DFT results

| Crystal | Space group | System | Theory | Remark | Result | experimental value |
|---|---|---|---|---|---|---|
| Ge5Si2 | R3m, rhombohedral | at 1.5 GPa | r²SCAN | - | cell length a 3.936 Å; lattice constant c 67.45 Å; ρ 4.616 g/cm³; mean nearest-neighbour (NN) spacing 2.398 Å; shortest Ge–X distance (X in the first shell) 2.382 Å; longest Ge bond length in the first coordination shell 2.443 Å | - |
| In5CdPd2 | Amm2, orthorhombic | at 3 GPa | r²SCAN | doubtful | cell length a 8.712 Å; cell length b 3.822 Å; lattice constant c 9.889 Å; shortest Cd–X distance (X in the first shell) 2.833 Å | - |
| SnNb7 | I4/mmm, tetragonal | - | r²SCAN | - | cell length a 4.693 Å; lattice constant c 13.43 Å; ρ 8.634 g/cm³; mean nearest-neighbour (NN) spacing 2.845 Å; shortest Nb–X distance (X in the first shell) 2.813 Å; longest Nb bond length in the first coordination shell 3.550 Å | - |
| ZrTi3O8 | Pm | -2.4% uniaxial strain along [010] | r²SCAN | - | cell length a 4.993 Å; cell length b 2.977 Å; lattice constant c 9.631 Å; ρ 4.210 g/cm³; mean nearest-neighbour (NN) spacing 1.930 Å; shortest Ti–X distance (X in the first shell) 1.879 Å | - |
| Ge2MnSe4 | C2/m, monoclinic | spins parallel | rev-vdW-DF2 | - | cell length a 6.365 Å; cell length b 3.675 Å; lattice constant c 13.32 Å; ρ 5.572 g/cm³; mean nearest-neighbour (NN) spacing 2.534 Å | - |
| Hf2PtGe | P21/m | - | r²SCAN | - | cell length a 5.406 Å; cell length b 3.844 Å; lattice constant c 7.716 Å; ρ 13.72 g/cm³; mean nearest-neighbour (NN) spacing 2.666 Å; interaxial angle β in the conventional cell 109.4 degrees | - |
| GeSi6C | Amm2, orthorhombic | -1.5% uniaxial strain along [001] | r²SCAN | - | cell length a 3.682 Å; cell length b 7.428 Å; lattice constant c 10.27 Å; ρ 2.992 g/cm³; mean nearest-neighbour (NN) spacing 2.142 Å; shortest Ge–X distance (X in the first shell) 2.290 Å | - |
| HfNi6Ge4 | P-6m2, hexagonal | - | r²SCAN | - | cell length a 6.745 Å; lattice constant c 3.618 Å; ρ 9.566 g/cm³; mean nearest-neighbour (NN) spacing 2.364 Å | - |
| CoAg2SiTe4 | I-42m, tetragonal | +1.6% biaxial strain in the (001) plane | r²SCAN | - | cell length a 6.131 Å; lattice constant c 12.59 Å; ρ 5.705 g/cm³; mean nearest-neighbour (NN) spacing 2.624 Å; shortest Si–X distance (X in the first shell) 2.566 Å; longest Si bond length in the first coordination shell 2.566 Å | - |
| In2NSb | R3m, rhombohedral | - | r²SCAN | - | cell length a 3.961 Å; lattice constant c 21.33 Å; ρ 6.282 g/cm³; mean nearest-neighbour (NN) spacing 2.351 Å | - |
| TaZrSc2N4 | P2/m, monoclinic | +1.5% uniaxial strain along [001] | r²SCAN | - | cell length a 5.471 Å; cell length b 3.152 Å; lattice constant c 5.606 Å; ρ 7.618 g/cm³; mean nearest-neighbour (NN) spacing 2.234 Å; shortest N–X distance (X in the first shell) 2.218 Å | - |
| Mo2Ta2S7Te | P3m1, trigonal | +0.5% uniaxial strain along [1-100] | r2SCAN+D3(BJ) | - | cell length a 3.302 Å; lattice constant c 24.97 Å; ρ 6.401 g/cm³; mean nearest-neighbour (NN) spacing 2.463 Å; shortest Mo–X distance (X in the first shell) 2.405 Å; longest Mo bond length in the first coordination shell 2.705 Å | - |
| elemental sulfur | I4/mmm, tetragonal | at 1 GPa | r2SCAN+D3(BJ) | - | cell length a 3.022 Å; lattice constant c 9.314 Å; ρ 2.503 g/cm³; mean nearest-neighbour (NN) spacing 1.877 Å; shortest S–X distance (X in the first shell) 1.877 Å; longest S bond length in the first coordination shell 1.877 Å | S (amorphous) at ambient pressure: density 2.046 g/cm³ (289 K, specific gravity 60/60 F) |
| KCsTeSe | P3m1, trigonal | +2.4% uniaxial strain along [11-20] | HSE06 | - | cell length a 5.578 Å; lattice constant c 6.668 Å; ρ 3.443 g/cm³; mean nearest-neighbour (NN) spacing 3.082 Å; shortest Te–X distance (X in the first shell) 2.588 Å; longest Te bond length in the first coordination shell 2.588 Å | - |
| Sn2MoS4Se2 | C2/m, monoclinic | - | r2SCAN+rVV10 | - | cell length a 19.48 Å; cell length b 3.596 Å; lattice constant c 5.900 Å; ρ 4.980 g/cm³; mean nearest-neighbour (NN) spacing 2.536 Å; interaxial angle β in the conventional cell 90.78 degrees | - |
| Nb4Ta2Ti | C2/m, monoclinic | - | r²SCAN | - | cell length a 10.19 Å; cell length b 3.312 Å; lattice constant c 7.519 Å; ρ 10.37 g/cm³; mean nearest-neighbour (NN) spacing 2.788 Å; interaxial angle β in the conventional cell 99.46 degrees | - |
| Ga2SSe2 | I41md, tetragonal | at 2 GPa | HSE06 | - | cell length a 6.896 Å; lattice constant c 10.99 Å; ρ 4.185 g/cm³; mean nearest-neighbour (NN) spacing 2.290 Å; average nearest-neighbor distance at the 4-coordinate Ga site 2.378 Å | - |
| delafossite CuScO2 | R-3m, rhombohedral | +3% biaxial strain in the (0001) plane | HSE06 | - | cell length a 3.326 Å; lattice constant c 16.85 Å; ρ 4.336 g/cm³; mean nearest-neighbour (NN) spacing 1.913 Å; shortest Sc–X distance (X in the first shell) 2.154 Å; longest Sc bond length in the first coordination shell 2.154 Å | unstrained CuScO2 (3-layer polytype, R-3m): a = 3.223, c = 17.071 Å (powder X-ray diffraction) |
| C6H17AsN2O5 | P-1, triclinic | - | HSE06+D3 | - | cell length a 6.855 Å; cell length b 8.970 Å; lattice constant c 9.136 Å; ρ 1.784 g/cm³; mean nearest-neighbour (NN) spacing 1.128 Å | - |
| Ba3Sr2CaPd3Ag3 | C2 | -2% biaxial strain in the (100) plane | r²SCAN | - | cell length a 10.55 Å; cell length b 11.52 Å; lattice constant c 6.326 Å; ρ 5.901 g/cm³; mean nearest-neighbour (NN) spacing 3.020 Å; shortest Ca–X distance (X in the first shell) 3.117 Å | - |
| RhNb2Ta3 | P4/mmm, tetragonal | -1.5% biaxial strain in the (001) plane | r²SCAN | - | cell length a 3.218 Å; lattice constant c 9.872 Å; ρ 13.50 g/cm³; mean nearest-neighbour (NN) spacing 2.799 Å; shortest Nb–X distance (X in the first shell) 2.818 Å; longest Nb bond length in the first coordination shell 3.367 Å | - |
| CuY3O6 | P-1, triclinic | - | r²SCAN | - | cell length a 3.579 Å; cell length b 5.393 Å; lattice constant c 6.826 Å; ρ 5.502 g/cm³; mean nearest-neighbour (NN) spacing 2.029 Å | - |
| Ga2TaSbO8 | Cmmm | at 9 GPa | HSE06 | - | cell length a 6.344 Å; cell length b 6.497 Å; lattice constant c 6.073 Å; ρ 7.564 g/cm³; mean nearest-neighbour (NN) spacing 1.950 Å; shortest Ga–X distance (X in the first shell) 1.955 Å | - |
| Ag2BaGeSi | I4mm, tetragonal | - | r²SCAN | - | cell length a 4.606 Å; lattice constant c 10.52 Å; ρ 6.752 g/cm³; mean nearest-neighbour (NN) spacing 2.729 Å | - |